First-principles data

| formula | space group | case | method | remark | result | observed |
|---|---|---|---|---|---|---|
| GeC | F-43m, cubic | on the lattice of SiC | r²SCAN | - | hole conductivity effective mass (directional harmonic mean) 0.359 m₀; G_VRH 185.3 GPa; VRH Young's modulus 468.9 GPa; stiffness matrix element C12 255.8 GPa; stiffness matrix element C44 253.4 GPa; VRH Poisson's ratio 0.266 | - |
| In5BN6 | R3 | - | r2SCAN+rVV10 | - | m_e* 0.06 m₀ | - |
| Hf2Co12P7 | P-6, hexagonal | spins ferromagnetic | GGA-PBEsol | - | lattice parameter a 8.799 angstrom; c-axis lattice parameter 3.483 angstrom; ρ 9.108 g/cm³; average nearest-neighbor distance ⟨d_NN⟩ 2.210 angstrom | - |
| Y3Pd4 | R-3, rhombohedral | +4.5% uniaxial strain along [0001], other dimensions held | PET-MAD-S 1.6 (machine-learned potential) | - | energy difference ΔE with respect to the unstrained lattice 15.70 meV atom⁻¹; uniaxial stress σ (positive in tension) 5.128 GPa | - |
| alpha-quartz SiO2 | P3_221, trigonal | - | r2SCAN+D4 | - | energy per atom referenced to the P41212 structure -14.41 meV atom⁻¹ | - |
| In3AlGa2P3As3 | P31m, trigonal | +0.5% biaxial strain in the (0001) plane | HSEsol | - | calculated energy gap 0.58 eV | - |
| spinel Sn3N4 | Fd-3m | at 3 GPa | r²SCAN | - | calculated energy gap 1.09 eV | Sn3N4 (Fd-3m) at ambient pressure: band gap 1.6 eV (powder, soft X-ray absorption and emission spectroscopy) |
| Mn2TeSe | P3m1, trigonal | - | SCAN | - | largest local spin magnetic moment μ_spin 4.486 Bohr magnetons | - |
| Cd5Se4Te | I-4m2 | - | PET-MAD-S 1.6 (machine-learned potential) | - | cell volume per atom 30.1 Å^3/atom | - |
| Ca2InTaO6 | I4/m | on the lattice of Sr2InTaO6 | GGA-PBEsol | doubtful | hole conductivity effective mass (directional harmonic mean) 5.922 m₀ | - |
| TlInS3 | R3m, rhombohedral | - | LDA | without LO-TO splitting | highest optical phonon frequency at Γ 270 cm-1 | - |
| Mn3Ni3Ge2 | Amm2, orthorhombic | - | PET-OMat-S (machine-learned potential) | - | lowest zone-center optical phonon frequency (negative if imaginary) 94.67 cm-1 | - |